Simulation summary

When orthorhombic IrY2LaO7 (space group Cmcm, No. 63) is calculated with HISS (remark: doubtful), the calculated band gap is 1.8 eV.

When tetragonal NbCo2Ge2 (space group I4/mmm, No. 139) is calculated with LDA, the calculated band gap is 0.0 eV.

When orthorhombic Lu6PS4 (space group Cmcm, No. 63) is calculated with HISS, the calculated band gap is 0.0 eV.

When tetragonal AlCo8 (space group I4/mmm, No. 139) is calculated with r²SCAN, the calculated band gap is 0.0 eV.

When orthorhombic Cu2AgAsSe4 (space group Fmm2, No. 42) is calculated with OFR2, the calculated band gap is 0.0 eV.

We ran optB86b-vdW on the (11-20) surface of TiS (space group P63/mmc) (14.4 Å film) and found that its calculated band gap is 0.0 eV.

We ran BEEF-vdW on orthorhombic Ga2Ni4ZrSc (space group Amm2, No. 38) and found that its calculated band gap is 0.0 eV.

When monoclinic SnZn4Si3P8 (space group C2, No. 5) is calculated with M06-SX, the calculated band gap is 2.0 eV.

We ran HSE12s on monoclinic AlAuS2 (space group C2/c, No. 15) and found that its calculated band gap is 1.6 eV.

We ran HSE06+D3(BJ) on a 2D sheet of orthorhombic InSbTe3 (space group Pnma, No. 62) (4-layer) and found that its calculated band gap is 0.9 eV.

We ran mBEEF on wolframite-type MoMgO4(010) surface (d_slab = 17.1 Å) and found that its calculated band gap is 3.1 eV. In the lab, MoMgO4 (C2/m) shows an optical gap of 4.97 eV (the energy at which the edge's Urbach tails converge, from 100 to 500 K, by optical absorption, on a single crystal).

We ran sX-LDA on monoclinic ZrF4 (space group P21/c, No. 14) and found that its calculated band gap is 8.1 eV.

When a (10-10) film of Sr5Mg (about 12 Å thick ({11-20} on the underlying hexagonal axes), with Cd for the outermost Sr) is calculated with LDA, the calculated band gap is 0.0 eV.

We ran HSE06 on hexagonal Al4BaO7 (space group P63/m, No. 176) and found that its calculated band gap is 6.4 eV.

We ran HSE12s on tetragonal CoTaZrSi2(100) surface (space group I-4m2, No. 119) (d_slab = 5.7 Å) and found that its calculated band gap is 0.0 eV.

We ran HSE06 on the (100) surface of Zr2PdAl2 (space group P4/mbm) (19.4 Å film) and found that its calculated band gap is 0.0 eV.

We ran HSE06 on orthorhombic Hg4CdSeTe4(010) surface (space group Imm2, No. 44) (d_slab = 9.1 Å) and found that its calculated band gap is 1.3 eV.

We ran r2SCAN+D3(BJ)-ATM on Ti3V2N4 (space group C2/m) and found that its calculated band gap is 0.0 eV.

We ran HSE06 on a (010) surface slab of Y2CaTe3 (t ≈ 9 Å, outermost Ca atoms replaced with Mg) and found that its calculated band gap is 0.0 eV.

When hexagonal CuHf6Te2(10-10) surface (space group P-62m, No. 189) (d_slab = 13.0 Å) is calculated with HSE06, the calculated band gap is 0.0 eV.

When monoclinic Sb5As3Se12 (space group Pm, No. 6) is calculated with DD-RSH-CAM, the calculated band gap is 1.0 eV.

We ran HISS on monoclinic UNa2O3(010) surface (space group C2/m, No. 12) (d_slab = 10.2 Å) and found that its calculated band gap is 1.4 eV.

When Eu2CN2Cl2 (space group C2/m) is calculated with PBEsol (remark: doubtful), the calculated band gap is 0.7 eV.

When rhombohedral In3Se(10-10) surface (space group R-3m, No. 166) (d_slab = 6.8 Å) is calculated with HISS, the calculated band gap is 0.0 eV.